{"formula": "SrTi2SnO6", "sg": "P4/mmm, tetragonal", "xc": "HSE06", "calculated smallest direct gap [eV]": 2.662}
{"formula": "Cu2InAlO4", "sg": "C2/m, monoclinic", "xc": "PBE", "calculated smallest direct gap [eV]": 1.024}
{"formula": "In5P3As2", "sg": "I-4m2, tetragonal", "xc": "B3LYP", "calculated smallest direct gap [eV]": 0.699, "expt.": "In5P3As2 (alloy, F-43m): band gap 0.93 eV (film, 4 K, photoluminescence)"}
{"formula": "SnSiO4", "sg": "Cmmm", "case": "-0.5% biaxial strain in the (001) plane", "xc": "PW91", "calculated smallest direct gap [eV]": 1.879}
{"formula": "YGaN2", "sg": "R-3m, rhombohedral", "xc": "GW (G₀W₀@PBE)", "calculated smallest direct gap [eV]": 2.766}
{"formula": "BaSrHf2O6", "sg": "P4/mmm, tetragonal", "case": "under 12 GPa pressure", "xc": "GW (G₀W₀@PBE)", "calculated smallest direct gap [eV]": 5.488}
{"formula": "HgZn7Se4S4", "sg": "Pm, monoclinic", "case": "under biaxial strain of +2% in the (001) plane", "xc": "PBE", "calculated smallest direct gap [eV]": 0.990}
{"formula": "BaPbHf2O6", "sg": "Pmm2", "xc": "PBE0@PBE", "calculated smallest direct gap [eV]": 5.756}